DFT results

crystal  symmetry  case  theory  remark  result  experiment
AuGaSe2  P3m1  -  MACE-MPA-0 (machine-learned potential)  -  ΔEf -0.26 eV per atom  -
pyrophanite (manganese titanate)  -  -  DFT (PBEsol)  -  max. atomic spin moment ms 4.140 μB  ordered moment 4.55 μB (trigonal, for Mn, 4.2 K)
Cu2InAlS4 (copper indium aluminum sulfide)  P-3m1  -  HSE06 hybrid DFT  -  calculated minimum direct band gap 2.355 eV  -
CaCu5-type LaCo5  P6/mmm  +2.4% biaxial strain in the (11-20) plane, other dimensions held  DFT (PBEsol)  -  average DOS within approximately ±0.2 eV of the Fermi level 1.600 states/eV per atom; spin polarization near the Fermi level -80.39 %; max. atomic spin moment ms 1.498 μB; half-trace of the in-plane stress tensor (compression negative) 6.888 GPa  unstrained LaCo5 (P6/mmm): ordered moment 1.6 μB (for Co, 293 K, time-of-flight neutron powder diffraction)
ZrNbGe2  Immm  -  PET-MAD-S 1.6 (machine-learned potential)  -  maximum phonon frequency at Γ (simulation cell) 276.1 cm-1  -
iron(III) bromide  R-3  -1.2% equibiaxial strain in (0001)  HSE03  -  calculated VBM–CBM gap 2.04 eV  -
tin selenide  -  2D form, isotropic in-plane strain of -2%  HSE03  doubtful: the k-points may have missed a band edge, or a crossing of bands  ionization potential 4.09 eV  -
GeBiSbTe4  -  sheet, +1% biaxial strain in its plane  PET-OMat-S (machine-learned potential)  -  elastic strain energy 1.107 meV atom⁻¹; average in-plane stress (tensile positive) 0.742 N/m  -
ellisite (Tl3AsS3)  -  -  r2SCAN meta-GGA  -  harmonic mean of the directional hole effective masses 0.888 m_0  -
Sr2ZrTiO6 (strontium zirconium titanium oxide)  I4/m  -  DFT (PBE)  -  calculated minimum direct band gap 2.663 eV  -
PbSnTi2O6 (lead tin titanium oxide)  P4/mmm  with the lattice vectors of PbSnZr2O6  optB88-vdW  doubtful  average electron effective mass 0.77 m_0  -
Ga6P4SbAs  Cm  -  rVV10  -  calculated VBM–CBM gap 0.65 eV  -
Sb2Se2Te  R-3m  -  DFT-LDA  -  lowest ω_opt(Γ) (< 0 if imaginary) 59.89 cm-1  -
InGaO3  Cm  -  PBE+D3  -  average electron effective mass 0.16 m_0  -
LiAlBiNbO6  Pm  -  HSE06@PBE  -  calculated VBM–CBM gap 4.47 eV  -
cotunnite (PbCl2)  Pnma  +3.6% biaxial strain in the (010) plane, other dimensions held  DFT (PBEsol)  -  lowest ω_opt(Γ) (< 0 if imaginary) 14.98 cm-1; ε∞ (isotropic average) 4.815; directionally averaged long-wavelength refractive index 2.194  unstrained PbCl2 (Pnma): electronic permittivity 4.5 (square of refractive index); unstrained PbCl2 (cotunnite, Pnma): refractive index 2.2172 (at 589 nm, anisotropic crystal)
AuZn3 intermetallic  Pm-3m  -  PBE+D3(BJ)  -  ΔEf -0.12 eV per atom  AuZn3 (Pm-3n): formation enthalpy -0.243 eV/atom (298 K)
Ga3V3N8 (gallium vanadium nitride)  P-6  -  r2SCAN meta-GGA  -  ΔEf -0.63 eV per atom  -
YPd2Si2 (yttrium palladium silicide)  I4/mmm  -  vdW-DF2  -  average DOS within approximately ±0.2 eV of the Fermi level 0.458 states/eV per atom  -
Cu3Zn2O5  R-3m  -  r2SCAN meta-GGA  -  average DOS within approximately ±0.2 eV of the Fermi level 0.434 states/eV per atom; spin polarization near the Fermi level -99.74 %; max. atomic spin moment ms 0.639 μB  -
yttrium tantalate  I-4m2  -  SevenNet-l3i5 (machine-learned potential)  -  ΔEf -3.19 eV per atom  YTaO4 (M' monoclinic, P2/c): formation enthalpy -2067 kJ/mol, or -3.571 eV/atom (powder, 298 K, oxide melt solution calorimetry with literature oxide enthalpies)
TaNbCN  Cm  3 GPa  DFT (PBE)  -  calculated VBM–CBM gap 0.00 eV  -
In2AlP2As  P3m1  -  WC  -  average electron effective mass 0.06 m_0  -
ScBN2  P-3m1  -  rev-vdW-DF2  -  mass density 3.518 g cm⁻³; nearest-neighbor distance averaged over all atoms 1.844 Å; a-axis length 2.935 Å; lattice parameter c 10.61 Å; ⟨dNN⟩ (Sc site, 3-fold coordination) 1.929 Å  -